Simulation summary

DFT (LDA) gives hexagonal ZnO [No. 194] an atomic volume of 13.0 Å^3/atom. When ZnO (P63mc) is measured, the volume is 11.90 Å³/atom (293 K, diffraction). r2SCAN+rVV10 predicts that hexagonal TaB<sub>2</sub> has a second-order elastic constant C<sub>13</sub> of 210.2 GPa, a second-order elastic constant C<sub>33</sub> of 472.7 GPa, a second-order elastic constant C<sub>44</sub> of 219.2 GPa, a Poisson's ratio (Hill) of 0.235, a longitudinal sound speed in the polycrystalline material of 6.946 km/s and a S-wave velocity of the polycrystalline material of 4.091 km/s. DFT-r2SCAN gives nitratine (NaNO<sub>3</sub>) an atomic volume of 12.0 Å^3/atom. In the lab, NaNO3 (R-3c) shows a volume of 12.48 Å³/atom (293 K, diffraction). MACE-MPA-0 (machine-learned potential) predicts that CdI2-type PdTe<sub>2</sub> (under biaxial strain of -1% in the (0001) plane) has a lowest zone-centre optic mode frequency (negative when imaginary) of 67.93 cm⁻¹.